Calculations on β-Sb2Te3 in No. 12 (at 2 GPa) with LDA yield a volume of 29.5 A^3/atom. As measured, Sb2Te3 (R-3m) at ambient pressure has a volume of 31.97 Å³/atom (302 K, diffraction). With PET-OMAD-S (machine-learned potential), we obtain for cubic BaZrO3 in No. 221 (+0.8% uniaxial strain along [111]) a volume of 14.7 A^3/atom. Measurements on unstrained BaZrO3 (Pm-3m) find a volume of 14.73 Å³/atom (diffraction). With PBEsol, we obtain for Ga5P4As in R3m a volume of 20.6 A^3/atom. Calculations on In4SbAs3 in P-43m with PBEsol yield a volume of 29.8 A^3/atom. Calculations on hexagonal AgSnN in No. 186 with PBEsol yield a volume of 15.9 A^3/atom. With LDA, we obtain for GaAlN2 in R-3m (at 3 GPa) a volume of 8.6 A^3/atom. With SevenNet-0 (machine-learned potential), we obtain for rhombohedral KLiNb2O6 in No. 155 a volume of 12.6 A^3/atom. With GFN1-xTB (tight binding), we obtain for monoclinic InGa3O6 in No. 8 (+2.25% uniaxial strain along [010]) a volume of 12.0 A^3/atom.